Calculated properties

[vdW-DF3-opt1] Hf2ZrCN2 (I4mm): calculated band gap Eg = 0.00 eV
[SOGGA] CuIn2BiSe2 (I-4m2): G_VRH = 14.42 GPa, Hill-averaged Young's modulus = 39.64 GPa, C11 = 80.19 GPa, C12 = 37.33 GPa, C13 = 45.60 GPa, C33 = 58.34 GPa
[DFT (PBEsol)] In2Al5As4P3 (R3m), -0.5% biaxial strain in the (0001) plane: lowest zone-center optical phonon frequency (negative if imaginary) = 32.69 cm⁻¹
[hybrid DFT (HSE06)] TiAl5 (Cm) (remark: doubtful: it includes the strain energy of another functional's geometry): formation energy from the elements = -0.17 eV per atom
[DFT (PBEsol)] TiAuAl (F-43m): formation energy from the elements = -0.46 eV per atom
[EAM (force field)] NiCu (I41/amd): average volume per atom = 11.3 Å3/atom
[DFT (PBEsol)] BaCd2 (Fd-3m) (remark: without LO-TO splitting): highest optical phonon frequency at Γ = 115 cm⁻¹
[optB88-vdW] Ni3In2Bi (P-6m2): calculated band gap Eg = 0.00 eV
[DFT (PBEsol)] CaCdAg4 (F-43m): direction-averaged ωp = 5.688 eV, mean ρ0 × λ over crystal directions = 11.60 10⁻¹⁶ Ω m², Poisson's ratio νH in the Hill approximation = 0.347, polycrystalline longitudinal elastic wave velocity vl = 3.768 km s⁻¹, polycrystalline transverse sound velocity = 1.823 km s⁻¹, elastic Debye temperature θD = 225.8 K
[DFT (PBEsol)] Ag4CuIn (P3m1): ρλ product along [001] = 11.57 10⁻¹⁶ Ω m²
[AM05] InGa2As3 (Pmm2) (remark: doubtful: the gap is so narrow that the bands may be crossed or inverted): calculated Eg^dir = 0.092 eV
[DFT (r2SCAN)] WSiC2 (R3m): average DOS within approximately ±0.2 eV of the Fermi level = 0.382 states/eV per atom, ⟨vF⟩ = 3.507 10⁵ m/s, direction-averaged ωp = 3.546 eV, basal-plane Drude plasma energy ħω_p = 3.909 eV, bare c-axis plasma frequency ωp,c = 2.674 eV, mean ρ0 × λ over crystal directions = 16.19 10⁻¹⁶ Ω m²
[DFT (PBEsol)] tetragonal zircon bismuth vanadate (I41/amd), biaxial ε∥ = +1.6%, (001) plane: average volume per atom = 14.6 Å3/atom; vs measured: unstrained BiVO4 (I41/amd): volume 14.63 Å³/atom (diffraction)
[DFT (r2SCAN)] Y4Te3S4 (C2/m), +2.4% shear strain between [100] and [010] (remark: without LO-TO splitting): highest optical phonon frequency at Γ = 320 cm⁻¹
[DFT (r2SCAN)] Ba2LaZrO6 (C2/m), 12 GPa: average volume per atom = 15.4 Å3/atom
[DFT (PBEsol)] VTl2F4 (I4/mmm), (001) biaxial strain, ε∥ = +2.4%, ε⊥ = 0: lowest zone-center optical phonon frequency (negative if imaginary) = 26.82 cm⁻¹
[CHGNet 0.3.0 (machine-learned potential)] KCuCl2 (I-42d), biaxial ε∥ = +0.75%, (001) plane: elastic strain energy = 0.378 meV per atom, mean in-plane stress σ∥ (positive = tensile) = 0.341 GPa
[BLYP] La2AuAg3 (Pmm2), 4 GPa: average DOS within approximately ±0.2 eV of the Fermi level = 0.885 states/eV per atom
[hybrid DFT (HSE06)] Pd2AuSn2 (P3m1), 3 GPa (remark: without LO-TO splitting): highest optical phonon frequency at Γ = 216 cm⁻¹
[PET-OMat-S (machine-learned potential)] Ti3As4 (I-43d) (remark: without LO-TO splitting): highest optical phonon frequency at Γ = 231 cm⁻¹
[AM05] K2CdSnBr6 (R3): calculated Eg^dir = 2.180 eV
[DFT (PBEsol)] B4P2AsSb (Amm2), 5 GPa: calculated band gap Eg = 0.46 eV
[PBEsol+DMFT] L12 CrNi3, uniaxial strain ∥ [001]: +1%: largest screened d-shell local moment in the paramagnetic phase = 2.713 μ_B, largest equal-time local magnetic moment of any d shell = 3.209 μ_B
[MACE-MPA-0 (machine-learned potential)] Zn2HfSnO6 (P21/c): elastic Debye temperature θD = 488.0 K